DFT results

When orthorhombic Y2FeNiGe4 [Amm2, No. 38] is calculated with DFT (LDA), the density of states within about 0.2 eV of the Fermi level is 0.643 states/eV per atom. When monoclinic C26H8F4N4S2 [P21/c, No. 14] (under an applied pressure of 1 GPa) is calculated with r2SCAN+D3(BJ) (remark: doubtful), the mean electron effective mass is 1.58 m_e. When trigonal Zr6Ge2N [P-31m, No. 162] is calculated with DFT-HSE06, the elastic constant C33 is 197.2 GPa, the elastic constant C44 is 23.99 GPa, the Poisson's ratio (Hill average) is 0.375, the longitudinal speed of sound in a polycrystal is 4.777 km/s, the transverse speed of sound in a polycrystal is 2.136 km/s and the elastic Debye temperature is 262.9 K. When a two-dimensional crystal of MoSn3Se8 is calculated with DFT-PBEsol (remark: not the ground state), the work function is 5.48 eV. When hexagonal CsTaF3 [P63/mmc, No. 194] is calculated with PET-MAD-S 1.6 (machine-learned potential), the formation energy is -2.35 eV/atom. We ran HSE12s on Rh2CoBi [I4/mmm] (spins 120° spiral) and found that its density of states within about 0.4 eV of the Fermi level is 0.271 states/eV per atom and its largest spin moment on one atom is 2.554 μB. We ran DFT-r2SCAN on V2WO8 [Cmm2] (-0.5% biaxial strain in the (001) plane) and found that its volume is 12.8 Å³/atom. When orthorhombic HfCuSn [Pnma, No. 62] is calculated with DFT-r2SCAN, the formation energy is -0.29 eV/atom. We ran DFT-r2SCAN on rhombohedral BaSiO3 [R-3m, No. 166] (biaxially strained by +1.5% in the (0001) plane, cell otherwise fixed) (remark: doubtful: two programs disagree under PBEsol) and found that its energy relative to the unstrained cell is 5.411 meV/atom. We ran DD-RSH-CAM on cubic SrGeBr6 [Fm-3m, No. 225] and found that its calculated smallest direct gap is 2.866 eV. When Si2C3 [C2/m] (-1% uniaxial strain along [100]) is calculated with GFN1-xTB (tight binding), the mean electron effective mass is 0.77 m_e. We ran DFT-PBEsol on tetragonal V5MnFe4 [P4/mmm, No. 123] (remark: doubtful) and found that its net magnetic moment is 0.29 μB/atom. When tetragonal NaTaO3 [P4/mbm] is calculated with DFT-PBEsol, the formation energy is -2.72 eV/atom. As measured, NaTaO3 (orthorhombic perovskite, Pnma) has a formation enthalpy of -1378 kJ/mol, or -2.856 eV/atom (powder, 298 K, oxide melt solution calorimetry with thermochemical cycle). When trigonal ordered Si1.5Sn0.5C [P3m1, No. 156] (-0.75% biaxial strain parallel to (0001)) is calculated with r2SCAN+D3(BJ)-ATM+SOC, the density of states within about 0.4 eV of the Fermi level is 0.117 states/eV per atom, the energy relative to the unstrained cell is 1.614 meV/atom and the mean in-plane stress, positive in tension is -2.285 GPa. We ran QSGW on Al5As4Bi [I-4] and found that its calculated band gap is 2.01 eV. When orthorhombic RuCoNi2 [Imm2, No. 44] is calculated with DFT-r2SCAN (remark: doubtful: it includes the strain energy of another functional's geometry), the formation energy is 0.12 eV/atom. When trigonal Ba3Nb2TiO9 [P-3m1, No. 164] is calculated with vdW-DF-cx, the density of states within about 0.4 eV of the Fermi level is 0.236 states/eV per atom. We ran DFT-PBEsol on monoclinic ordered Sn0.5Ge0.5 [C2/m, No. 12] (+1.6% biaxial strain parallel to (001)) and found that its volume is 29.0 Å³/atom. We ran DFT (LDA) on rhombohedral Sc2MnMoO6 [R3, No. 146] (remark: doubtful: the run may have ended in a false, metastable or unconverged electronic or spin state) and found that its net magnetic moment is 0.57 μB/atom. We ran DFT-PBEsol on rhombohedral Ag [R-3m, No. 166] and found that its calculated band gap is 0.00 eV. In experiments on Ag (Fm-3m), the band gap is 0 eV (a metal, no gap). We ran r2SCAN+D4 on triclinic C5H4P2O3Se2 [P-1, No. 2] and found that its formation energy is -0.12 eV/atom. We ran DFT-PBEsol on monoclinic BiAs3Se6 [P21/m, No. 11] (+1.5% biaxial strain parallel to (001)) and found that its mean electron effective mass is 0.15 m_e. When tetragonal TiCoCu [P4/nmm, No. 129] is calculated with RPA@PBEsol (remark: doubtful: it includes the strain energy of another functional's geometry), the energy relative to the Cmcm structure is 62.03 meV/atom. We ran r2SCAN+D3(BJ)-ATM on orthorhombic GeSeTe [Immm, No. 71] and found that its density of states within about 0.2 eV of the Fermi level is 0.212 states/eV per atom. We ran DFT-r2SCAN on trigonal HfMo2Si2C5 [P3m1, No. 156] and found that its volume is 12.5 Å³/atom. When tetragonal Bi3Se3O2 [I4/mmm, No. 139] is calculated with r2SCAN+D3(BJ), the mean electron effective mass is 0.19 m_e. We ran DFT-r2SCAN on a two-dimensional crystal of InTe (at the lattice parameters of InSe) and found that its calculated smallest direct gap is 2.324 eV. We ran r2SCAN+rVV10 on trigonal ZrSn3S7Te [P3m1, No. 156] (ε_[1-100] = +0.8%, uniaxial) and found that its lattice constant a is 3.732 Å, its lattice constant c is 24.27 Å, its density is 4.557 g/cm³, its mean distance to the nearest neighbour is 2.608 Å, its shortest distance from Sn to its first shell of neighbours is 2.581 Å and its longest distance from Sn to its first shell of neighbours is 2.606 Å. When orthorhombic Cu2MnSbS4 [Fmm2, No. 42] (parallel spins) is calculated with DFT-PBEsol, the volume is 19.9 Å³/atom. When trigonal Mg2Be4Se3Te3 [P3m1, No. 156] is calculated with DFT-PBEsol, the formation energy is -0.61 eV/atom. When monoclinic SnGe4SiN8 [Pm, No. 6] ([100], [010] shear strain component = +3.6%) is calculated with DFT-PBEsol, the energy relative to the unstrained cell is 2.593 meV/atom and the shear stress is 1.766 GPa. We ran DFT-PBEsol on orthorhombic AlGaS2Te [Pmm2, No. 25] ([100], [001] shear strain component = +1.5%) (remark: doubtful) and found that its mean electron effective mass is 0.46 m_e.